When a (110)-oriented surface of Ag3Cu7 (Pmmm) (4.0 Å film) is calculated with r²SCAN (remark: doubtful: the cells may differ in a second way, such as a distortion that only some of them made, so their differences needn't come from the stated change), the z_max − z_min of the slab's atomic positions is 2.641 Å.

We ran r²SCAN on Sc substituting for Ti in K2TiAs2 (Ibam) (1 in 6) and found that its cell parameter a is 7.257 Å, its lattice parameter b is 13.40 Å, its lattice parameter c is 6.550 Å, its average distance from the dopant site to its 4 nearest neighbors is 2.631 Å and its volume change per atom is 1.374 %.

When neutral titanium on the germanium site (Ti_Ge) in TiPdGe (F-43m) (24-atom cell, from the pure elements) is calculated with r²SCAN+D3(BJ)-ATM, the ΔE_f is 3.03 eV.

When NbCoTe2 (Cmce) is calculated with rVV10, the near-Fermi-level density of states (DOS, window half-width ≈ 0.4 eV) is 0.929 states/eV per atom.

We ran r²SCAN on a neutral tin vacancy defect (Vac_Sn) (next to 2 Ge, 1 Si and 1 Sn) in Sn3SiGe4 (Amm2) (32-atom cell) (remark: doubtful: a label or description may not fit the structure that was computed) and found that its near-Fermi-level density of states (DOS, window half-width ≈ 0.4 eV) is 0.205 states/eV per atom.

When LiC2HO2 (P-1) is calculated with GGA-PBEsol, the cell volume per atom is 9.7 Å3/atom. When LiC2HO2 (P-1) is measured, the volume is 9.79 Å³/atom (120 K, diffraction).

We ran TM on TaV2Co5 (I4/mmm) (remark: doubtful: it includes the strain energy of another functional's geometry) and found that its ΔH_f is -0.15 eV/atom.

We ran HSEsol on a (110)-oriented surface of BeCdSe2 (I-42d) (6.0 Å film) and found that its computed direct gap E_g,dir is 3.130 eV.

When a (0001)-oriented surface of Ta2Mo5 (R-3m) (12.8 Å film) is calculated with HSE06, the WF is 3.88 eV.

We ran HSE06 on a (010)-oriented surface of InBiS2 (C2/m) (5.6 Å film) and found that its computed direct gap E_g,dir is 1.274 eV.

When a neutral aluminum vacancy defect (Vac_Al) (2-fold site) in BaFe2Al9 (P6/mmm) (24-atom cell) is calculated with GGA-PBEsol, the mean outward displacement of first-shell atoms from the defect site is -0.090 Å and the largest host-atom relaxation distance is 0.090 Å.

When Li4BaBi2 (C2/m) is calculated with PET-OMAD-S+D3(BJ) (machine-learned potential), the cell volume per atom is 23.5 Å3/atom.